Simulation summary

## MgTaCu4 in F-43m
r²SCAN results
phonon-limited resistivity at 300 K: 36.5 μΩ cm

## KTlPb2Cl6 in R3
HSE06 results
calculated band gap: 3.84 eV

## Al2BP3 in P3m1
r²SCAN results
volume: 17.6 Å³ per atom

## Ag2HgSiSeTe3 in Cm
PBEsol results
formation energy: -0.10 eV per atom

## Al2CO in R-3m, +2.25% biaxial strain parallel to (10-10)
r²SCAN results
strain normal to the (10-10) plane: -1.040 %

## La2SeSO6Cl2 in Pm
r²SCAN results
volume: 23.2 Å³ per atom

## CoCu5 in Cmmm
EAM (force field) results
remark: without LO-TO splitting
highest zone-center phonon: 285 cm⁻¹

## LaScO3 in P-6m2, at the lattice parameters of LaYO3
PBEsol results
lowest optical phonon at the zone centre (negative if imaginary): -123.7 cm⁻¹

## Sr4SiGeO8 in F222
r²SCAN results
density: 4.411 g/cm³
mean distance to the nearest neighbour: 1.926 Å
lattice constant a: 6.496 Å
lattice constant b: 10.32 Å
lattice constant c: 13.01 Å
mean distance from Ge to its 4 nearest neighbours: 1.761 Å

## Hf5Cu in P4/mmm
LDA results
calculated band gap: 0.00 eV

## Ga2AlN3 in I-4m2, -2.25% biaxial strain parallel to (110)
HSE06 results
calculated band gap: 3.85 eV
experiment: Ga2AlN3 (alloy, P63mc): band gap 4.09 eV (film, photoluminescence peak)

## Pd7Cd in Fm-3m
HSE06 results
formation energy: -0.20 eV per atom

## Ti2Co3NiAl6 in I4mm
MACE-MPA-0 (machine-learned potential) results
formation energy: -0.55 eV per atom

## TiSe3 in P21/m
rVV10 results
density of states within about 0.2 eV of the Fermi level: 0.187 states/eV per atom

## Ba2CN2BrCl in Cm
SG4 results
mean electronic relative permittivity: 3.336
long-wavelength refractive index (mean over directions): 1.827

## Ca2PdCuAl4 in Amm2
r²SCAN results
formation energy: -0.54 eV per atom

## Ti4Zn in I4/mmm
PBEsol results
resistivity times mean free path, ρλ (in the basal plane): 8.143 10⁻¹⁶ Ω m²
resistivity times mean free path, ρλ (along c): 20.35 10⁻¹⁶ Ω m²
Poisson's ratio (Hill average): 0.336
longitudinal speed of sound in a polycrystal: 5.698 km/s
transverse speed of sound in a polycrystal: 2.834 km/s
elastic Debye temperature: 375.8 K

## In3Sn2 in P-3m1
HSE06 results
calculated band gap: 0.00 eV

## CaIn2Se4 in I422
r²SCAN results
volume: 28.0 Å³ per atom

## ordered BaGa0.5Al0.5 in R3m
PBEsol results
lowest optical phonon at the zone centre (negative if imaginary): 52.11 cm⁻¹

## ordered Mg0.5Zn1.5Pd in P6/mmm
WC results
density of states within about 0.2 eV of the Fermi level: 0.322 states/eV per atom

## Cs2PdBr3Cl in Amm2
AM05 results
remark: without LO-TO splitting
highest zone-center phonon: 298 cm⁻¹

## CaCd2Sb2 in P-3m1, P = 8 GPa
r²SCAN results
change in volume: -12.62 %

## ordered Ge0.75Si0.25 in R3m, +1% biaxial strain parallel to (0001)
GFN1-xTB (tight binding) results
volume: 24.1 Å³ per atom